Computed values

Sn$_7$Cs$_{24}$As$_2$Te$_{23}$ [P1], (1$\bar{1}$0)-oriented surface by DFT-r2SCAN (remark: may be polar) => surface energy per unit area 0.2 J/m^2
Ta$_4$Zr$_2$C$_5$ [C2/m] by DFT-r2SCAN => bulk modulus B 257 GPa
Hf$_2$BP [P6$_3$/mmc], (10$\bar{1}$3)-oriented surface by DFT-r2SCAN => surface energy per unit area 2.2 J/m^2
Hf$_2$ScSrN$_4$ [R$\bar{3}$m], (01$\bar{1}$8)-oriented surface by DFT-PBEsol => workfunction 2.0 eV
Ga$_2$S$_3$ [R3m] by rev-vdW-DF2 => crystal density 3.85 g cm⁻³, energy relative to the most stable decomposition products 50 meV/atom [expt.: Ga2S3 (α, monoclinic, Cc): density 3.74 g/cm³]
Ru$_3$Zr$_4$FeTe$_4$ [I$\bar{4}$2m] by r2SCAN+rVV10 => modulus of rigidity (G) 71 GPa, Young's modulus E 185 GPa
PdBaO$_2$ [Pnma] by DFT-r2SCAN => net magnetic moment μ 0.0 Bohr magnetons per atom
Fe$_4$GeAs$_3$Te$_4$ [P1] by DFT-r2SCAN => crystal density 7.90 g cm⁻³, energy relative to the most stable decomposition products 63 meV/atom, cohesion energy 3.41 eV atom⁻¹, density of states at the Fermi level 0.02 per eV per atom
calcite-type InBO3 [R-3c], carriers: electrons by HSE06 with spin-orbit coupling where it matters, over all directions => electron effective mass m* 0.46 m_e
ZnNiSi [P4/nmm], (001)-oriented surface by learned potential, on a structure that it relaxed and DFT didn't => H adsorption energy from a machine-learned potential (geometry optimized with that potential, not DFT) -0.50 eV, E$_{ads}$ of CO (MLIP energy and geometry, no DFT relaxation) -0.45 eV, adsorption energy difference (H minus CO) from a machine-learning interatomic potential at its own optimized geometry without DFT reoptimization -0.06 eV
HgCdTe2 [I-42d] by r2SCAN+rVV10 => modulus of rigidity (G) 13 GPa, Young's modulus E 36 GPa
SnHgCs$_2$S$_4$ [C2/c] by r2SCAN+rVV10 => crystal density 4.66 g cm⁻³, energy relative to the most stable decomposition products -11 meV/atom
YOBr [C2/m] by DFT-r2SCAN => crystal density 4.58 g cm⁻³, cohesion energy 5.93 eV atom⁻¹
Y$_2$Ba$_3$O$_6$ [Cmce] by DFT-r2SCAN => crystal density 5.53 g cm⁻³, energy relative to the most stable decomposition products 45 meV/atom, cohesion energy 6.09 eV atom⁻¹
TaAg$_3$Te$_4$ [P$\bar{4}$3m], (100)-oriented surface, against: TiO2 by r2SCAN+rVV10 => semilocal IP 4.47 eV, electron affinity E$_{ea}$ calculated with a semilocal XC functional 3.05 eV
Ir$_8$K$_{24}$O$_{33}$ [Amm2] by DFT-r2SCAN => average volume per atom 18 A^3/atom
Mg$_3$B$_2$N$_4$ [Ccce] by DFT-HSE06 => theoretical band gap E$_g$ 3.9 eV
MoBi$_{23}$As$_8$Se$_{24}$ [Cm] by r2SCAN+rVV10 => ΔE$_f$ -0.3 eV atom⁻¹
Ga$_5$Ni$_4$Co$_3$ [P$\bar{3}$m1], neutral Co vacancy by DFT-r2SCAN => vacancy-induced change in total magnetic moment -1.05 μB
HgBaSe$_2$ [Pnma] by r2SCAN+rVV10 => bulk modulus B 37 GPa
AuTmS$_2$ [R$\bar{3}$m] by DFT-r2SCAN (remark: 4f levels left out) => theoretical band gap E$_g$ 2.1 eV
CsCu3Co4Ge2O12 [Amm2] by r2SCAN+U => modulus of rigidity (G) 40 GPa, Young's modulus E 106 GPa
Ta3NbS6 [P6322] by r2SCAN+rVV10 => net magnetic moment μ 0.0 Bohr magnetons per atom
FeMnVTi [F$\bar{4}$3m], spin polarization neglected by DFT-r2SCAN => ΔE$_f$ -0.1 eV atom⁻¹
Mg$_4$As$_2$Te [Fd$\bar{3}$m] by r2SCAN+rVV10 => average volume per atom 26 A^3/atom
Cu6Ga2Al [P-62m] by DFT-PBEsol => average volume per atom 12 A^3/atom
MnO [P4$_2$/mnm] by DFT-r2SCAN => ΔE$_f$ -1.9 eV atom⁻¹ [expt.: MnO (Fm-3m): formation enthalpy -385.2 kJ/mol (powder, tabulated thermochemical value)]
BaCaZn [P4/nmm] by DFT-r2SCAN => crystal density 3.71 g cm⁻³, cohesion energy 2.00 eV atom⁻¹, density of states at the Fermi level 0.888 per eV per atom
In$_2$Hf$_5$B$_8$ [P$\bar{6}$m2] by DFT-PBEsol => crystal density 10.91 g cm⁻³, energy relative to the most stable decomposition products 27 meV/atom, density of states at the Fermi level 0.32 per eV per atom
Al$_{17}$ZnTiAs$_{19}$ [P1], (2$\bar{5}$3)-oriented surface by DFT-r2SCAN => r2SCAN-calculated energy of nondissociative adsorption of H$_2$ -0.41 eV
ZnIrMo$_3$ [Cmmm] by DFT-r2SCAN => modulus of rigidity (G) 86 GPa, Young's modulus E 230 GPa
Cu$_9$O$_{10}$ [P$\bar{1}$] by r2SCAN+U+rVV10 => ΔE$_f$ -0.7 eV atom⁻¹